Calculated properties

Formula; Symmetry; Case; Method; Remark; Calculated electronic band gap [eV]; experimental value
TaOI2; C2/m; -; DD-RSH-CAM; -; 2.1; -
RbCaSbI6; P312; +1.5% biaxial strain in the (0001) plane; hybrid DFT (HSE06); -; 3.2; -
ferroelectric LiNbO3; -; -; QSGW; -; 6.3; band gap 4.0 eV (approximate value)
zinc-blende BP; F-43m; -2.4% uniaxial strain along [001]; hybrid DFT (HSE06); -; 1.5; unstrained BP (F-43m): band gap 2.0 eV (300 K)
CsInO2; R-3m; on the lattice of RbInO2; PBEsol+D3; -; 2.5; -
Sr2MgIn3; Cm; -; hybrid DFT (HSE06); -; 0.0; -
isokite (CaMgPO4F); -; +1.12% shear strain between [100] and [010]; optB88-vdW; -; 5.9; -
Hf3VN4; Pmmm; -; r²SCAN+rVV10; -; 0.0; -
LaRuC2; Amm2; -; hybrid DFT (HSE06); -; 0.0; -
ordered Mg0.5Zn0.5Se; P-4m2; +0.75% shear strain between [100] and [001]; DD-r²SCANH; -; 3.4; -
Ag2CdSiSe3Te; Cm; -; DFT (r2SCAN); -; 0.7; -
trigonal Ti2C; R-3m; -; DFT (LDA); -; 0.0; -
MgCuP; P4/nmm; -; vdW-DF2; doubtful: the gap is so narrow that the bands may be crossed or inverted; 0.1; -
ScBi3Se2Te4; Pm; -; rVV10; -; 0.5; -
CdZn3Se3Te; Pmm2; -; HISS+SOC; -; 1.9; -
YClI2; C2/m; -; HISS; -; 4.4; -
SrGa2O4; Fd-3m; on the lattice of SrSc2O4; hybrid DFT (HSE06); -; 3.0; unstrained SrGa2O4 (phase not stated): optical gap 4.7 eV (optical absorption)
ordered Mg0.4Cd0.6Se; I-4m2; +1% biaxial strain in the (001) plane, other dimensions held; DD-r²SCANH; -; 2.7; -
LiInCu4; F-43m; -; LAK; -; 0.0; -
Cu2ZnGeTe3S; Cm; -; HISS; -; 0.7; -
Ag4CuIn; P3m1; -; hybrid DFT (HSE06); -; 0.0; -
Ru3AgNi2; P3m1; -; hybrid DFT (HSE06); -; 0.0; -
SrGeP; P4/nmm; -; DFT (r2SCAN); -; 0.0; -
ZrTaV10; C2/m; -; hybrid DFT (HSE06); -; 0.0; -
Co2ZrGe2; I4/mmm; -1.6% biaxial strain in the (110) plane; HSE03; -; 0.0; -
AuGaTe2; I-42d; -; hybrid DFT (HSE06); -; 0.3; -
stannite-type Ag2ZnSnS4; -; +1.5% biaxial strain in the (001) plane, other dimensions held; evGW@r²SCAN; -; 1.4; -
SrLaAg2Ga2; P-3m1; +2.4% uniaxial strain along [11-20]; DFT (r2SCAN); -; 0.0; -
MgYScHfO6; R3; -3.6% biaxial strain in the (0001) plane, other dimensions held; DFT (LDA); -; 4.6; -
CdP2; I4122; -; DFT (r2SCAN); -; 1.0; CdP2 (phase not stated): band gap 2.02 eV
NaLi2BrI2; I4/mmm; at 1 GPa; DFT (r2SCAN); -; 4.9; -
4H-SiC; P63mc; at 5 GPa; hybrid DFT (HSE06); -; 3.2; SiC (4H, P63mc) at ambient pressure: band gap 3.26 eV (indirect)